Computed values

- tetragonal ordered In0.5Ga0.5P (P-42_1m), 2 + 2 superlattice: SCAN+rVV10 mean electron effective mass 0.30 m_e; vs experimental value: In0.5Ga0.5P (alloy, F-43m): electron mass 0.092 m_e (film, optically detected cyclotron resonance)
- monoclinic SrY2Se4 (P2/m): PBEsol mean electron effective mass 0.40 m_e